Simulation summary

## Pt2SSe (space group P-4m2, No. 115), -2% uniaxial strain along [110]
HSE results
unit-cell parameter a: 3.583 angstrom
length of lattice vector c: 6.228 angstrom
ρ_calc: 10.41 g cm⁻³
average nearest-neighbour interatomic distance: 2.354 angstrom
shortest bond length from S to its first coordination sphere: 2.335 angstrom
longest S bond length in the first coordination shell: 2.335 angstrom

## AuPO4 (gold(III) phosphate) (space group C2/c, No. 15)
r²SCAN results
unit-cell parameter a: 7.757 angstrom
unit-cell edge length b: 5.673 angstrom
length of lattice vector c: 7.752 angstrom
ρ_calc: 5.734 g cm⁻³
average nearest-neighbour interatomic distance: 1.616 angstrom
β (conventional cell): 97.47 °

## ZrSnO4 (space group C2/c, No. 15)
r²SCAN results
unit-cell parameter a: 6.844 angstrom
unit-cell edge length b: 10.61 angstrom
length of lattice vector c: 5.061 angstrom
ρ_calc: 6.611 g cm⁻³
average nearest-neighbour interatomic distance: 2.029 angstrom
β (conventional cell): 131.5 °

## TaRuSb (space group F-43m)
r²SCAN results
unit-cell parameter a: 6.158 angstrom
ρ_calc: 11.49 g cm⁻³
average nearest-neighbour interatomic distance: 2.666 angstrom
shortest bond length from Ta to its first coordination sphere: 2.666 angstrom
longest Ta bond length in the first coordination shell: 2.666 angstrom
experiment: a = 6.135 Å (experimental value quoted from Evers et al.)